- orthorhombic iron nickel boride Fe₃NiB₂ in Cmcm, #63, biaxial ε∥ = -1%, (001) plane: PET-OMat-S (machine-learned potential) volume 9 Å³ per atom
- InAl2Sb3 in Imm2: DFT-PBEsol (remark: doubtful) mean electronic relative permittivity 13.84, long-wavelength refractive index (mean over directions) 3.720
- tetragonal gallium aluminum arsenide Ga₂AlAs₃ in I4̄m2, #119, uniaxial [110] strain of +3%: GFN1-xTB (tight binding) energy relative to the unstrained cell 3.697 meV/atom, uniaxial stress, positive in tension 1.737 GPa
- tetragonal zinc indium sulfide ZnIn₂S₄ in I4̄, #82: PET-OMAD-S (machine-learned potential) volume 23 Å³ per atom [measured: ZnIn2S4 (R3m): volume = 22.65 Å³/atom (diffraction)]
- rhombohedral lithium gold tantalum chloride LiAuTaCl₆ in R3, #146, P = 0.5 GPa: DFT (LDA) volume 20 Å³ per atom
- orthorhombic ordered Mg₀.₄Zn₀.₆O in Imm2, #44, (010) biaxial strain, ε∥ = +3%, ε⊥ = 0: DFT-r2SCAN computed smallest direct gap 1.828 eV [measured: Mg0.4Zn0.6O (alloy, wurtzite, P63mc): optical gap = 4.35 eV (film, 298 K, approximate, excitonic absorption edge, barrier layers, optical transmittance)]
- trigonal Ga₂AlP₂Sb in P3m1, #156: DFT (LDA) volume 22 Å³ per atom
- monoclinic ordered Si₂.₅Ge₀.₅N₄ in Pm, #6, biaxial ε∥ = +3%, (001) plane: DFT-r2SCAN volume 11 Å³ per atom
- rhombohedral scandium aluminum nitride Sc₅AlN₆ in R3, #146, keeping the Ga₅AlN₆ lattice: DFT-PBE mean distance to the nearest neighbour 1.914 Å, mean distance from the Sc site to its 4 nearest neighbours 2.000 Å
- hafnium molybdenum selenide HfMoSe₄, nanosheet, keeping the VMoSe₄ lattice: vdW-DF-cx computed band gap 0.0 eV
- rhombohedral ordered In₀.₅Al₀.₅As₀.₅Sb₀.₅ in R3m, #160: DFT-PBEsol volume 29 Å³ per atom
- OsTe2 in Pa-3: DFT-PBEsol computed band gap 0.0 eV
- tetragonal FePtNi₆ intermetallic in P4/mmm, #123, uniaxial [100] strain of +1%: DFT-PBEsol net moment 0.8 μB per atom
- tetragonal sodium palladium hydride Na₂PdH₂ in I4/mmm, #139: SevenNet-0 (machine-learned potential) volume 15 Å³ per atom
- cubic MoAl₂ intermetallic in Fm3̄m, #225: AM05 (remark: doubtful) volume 18 Å³ per atom
- trigonal ordered Zn₀.₂₅Cd₀.₂₅Hg₀.₅S₀.₅Te₀.₅ in P3m1, #156, biaxial ε∥ = -2%, (0001) plane: PET-OMat-S (machine-learned potential) volume 29 Å³ per atom
- hexagonal ordered VW₀.₅Mo₀.₅S₄ in P6̄m2, #187: DFT (LDA) net moment 0.0 μB per atom
- α-CdSO₄: WC computed smallest direct gap 3.092 eV
- orthorhombic ordered Sn₀.₂₅Ge₀.₇₅S in Cmmm, #65: DFT-PBE density 4.534 g/cm³, mean distance to the nearest neighbour 2.737 Å, lattice constant a 7.857 Å, lattice constant b 11.08 Å, lattice constant c 3.911 Å, mean distance from the S site to its 6 nearest neighbours 2.772 Å
- ε-FeSi in P213, +1% biaxial strain in the (111) plane: MACE-MPA-0 (machine-learned potential) energy relative to the unstrained cell 2.537 meV/atom, mean in-plane stress, positive in tension 3.727 GPa
- monoclinic ordered Sc₀.₁₂₅Ga₀.₅Al₀.₃₇₅N in Pm, #6, uniaxial [100] strain of -1%: PET-OMat-S (machine-learned potential) energy relative to the unstrained cell 0.929 meV/atom, uniaxial stress, positive in tension -2.535 GPa
- hexagonal Ti₆AlSiC₄ in P6̄m2, #187, biaxial ε∥ = +1%, (0001) plane: DFT-r2SCAN energy relative to the unstrained cell 2.873 meV/atom, mean in-plane stress, positive in tension 3.929 GPa
- orthorhombic ordered Sn₀.₂₅Ge₀.₇₅S₀.₅Se₀.₅ in Imm2, #44: rev-vdW-DF2 lattice constant a 5.643 Å, lattice constant b 5.675 Å, lattice constant c 11.41 Å, density 5.079 g/cm³, mean distance to the nearest neighbour 2.613 Å
- zinc-blende CuCl in F4̄3m, #216, biaxial ε∥ = -0.75%, (110) plane: PBE+D3(BJ) volume 19 Å³ per atom [measured: unstrained CuCl (F-43m): volume = 19.90 Å³/atom (diffraction)]
- orthorhombic ordered W₀.₂₅Mo₀.₇₅Te₂ in Imm2, #44, uniaxially strained by -2.25% along [100], zero transverse strain: rev-vdW-DF2 energy relative to the unstrained cell 5.640 meV/atom, uniaxial stress, positive in tension -3.175 GPa
- LuF3 in P-3m1, +1.2% biaxial strain in the (0001) plane: DFT-PBE lattice constant a 3.919 Å, lattice constant c 4.245 Å, density 6.822 g/cm³, mean distance to the nearest neighbour 2.212 Å, shortest distance from F to its first shell of neighbours 2.122 Å, longest distance from F to its first shell of neighbours 2.414 Å [measured: unstrained LuF3 (Pnma): density = 8.3 g/cm³]
- hexagonal ordered W₀.₅Mo₀.₅Te₂ in P6̄m2, #187: HSE06@PBE computed smallest direct gap 1.444 eV
- orthorhombic ordered Ba₁.₅Sr₀.₅Bi in Immm, #71, biaxial ε∥ = -1.5%, (010) plane: DFT (LDA) density of states within about 0.2 eV of the Fermi level 0.401 states/eV per atom
- cubic vanadium cobalt silicide VCoSi in F4̄3m, #216: DFT-r2SCAN mean electron mass 0.40 electron masses
- rhombohedral bismuth gallium nitride BiGaN₂ in R3̄m, #166: DFT-PBE density of states within about 0.2 eV of the Fermi level 0.068 states/eV per atom
- orthorhombic hafnium nickel silicide HfNiSi₂ in Pmn2₁, #31, biaxial ε∥ = +0.5%, (001) plane: DFT-PBE density of states within about 0.2 eV of the Fermi level 0.293 states/eV per atom
- Sc2BiSbSe4Te2, sheet, +1% biaxial strain in its plane: WC computed smallest direct gap 1.418 eV